compound  symmetry  system  method  computed band gap [eV]  experiment
2H-SnS2  -  -  HSE06@PBE  2.05  band gap 2.2 eV (2H, indirect)
zinc blende InN  -  -  PBE0  1.05  band gap 0.61 eV (zincblende, direct)
WMoS2Te2  Cm  -  HSE06@PBE  1.31  -
monoclinic Ga2S3  -  (010) slab, 9.8 Å thick film  HSE06@PBE  2.81  bulk Ga2S3 (monoclinic, Cc): band gap 3.05 eV (single crystal, 300 K, thermoreflectance)
Ta5NbN6  P-62m  (10-10) surface, 13.5 Å film  DFT (PBEsol)  0.00  -
Cd3 S2 Te1  No. 12  -  LAK  0.00  -
Br1 Cl3 Cr4 O4  -  two-dimensional crystal  DFT (r2SCAN)  1.58  -
zinc blende HfC  -  (110) slab, 7.1 Å thick film  hybrid DFT (HSE06)  0.98  -
LaNiBN  P4/nmm  (100) surface, 3.7 Å film  DFT-LDA  0.00  bulk LaNiBN (P4/nmm): band gap 0 eV (a metal, no gap)
Cd1 Cl2  No. 166  two-dimensional crystal, 1-layer  DFT-LDA  3.70  bulk Cd1 Cl2 (R-3m): band gap 6.4 eV (single crystal, near-normal-incidence reflectance)
In6 S1 Se4 Te1  No. 8  two-dimensional crystal, 1-layer  HSE06@PBE  1.78  -
HfWN2  P-3m1  (10-10) surface, 7.6 Å film  DFT (PBEsol)  0.00  -
Mo1 S2 Se2 W1  No. 8  -  HSE06@PBE  1.20  Mo1 S2 Se2 W1 (alloy, P63/mmc): optical gap 1.74 eV (nanostructure, UV-Vis absorbance)
CdZn2S2Se  Imm2  (100) surface, 7.9 Å film  HSE06@PBE  2.90  -
AuTe2I  Pmma  -  LAK  0.00  -
ordered GeS0.5Te0.5  No. 8  -  hybrid DFT (HSE06)  0.94  -
Ag1 In1 Te2  No. 113  (100) slab, 11.0 Å thick film  DFT (PBE)  0.43  bulk Ag1 In1 Te2 (I-42d): band gap 1.03 eV
ordered GaAs0.25P0.75  No. 215  -  HSE06@PBE  1.91  GaAs0.25P0.75 (alloy, F-43m): band gap 2.12 eV (300 K, indirect, single-crystal epitaxial film, optical measurement)
Na2 O4 Sn1 Zn1  No. 12  -  DFT (PBE)  1.55  -
Cu  Fm-3m  (311) surface, 7.5 Å film  DFT-LDA  0.00  bulk Cu (Fm-3m): band gap 0 eV (a metal, no gap)
Ir1 Pd1 Si2  No. 31  -  DFT (r2SCAN)  0.00  -
CdI2-type MgCl2  -  -  DFT-LDA  5.10  MgCl2 (R-3m): band gap 9.2 eV
As2 Ga3 Sb1  No. 44  -  HSE06@PBE  0.80  -
SnPtSe4  C2/m  sheet, 2 layers  DFT (PBEsol)  0.50  -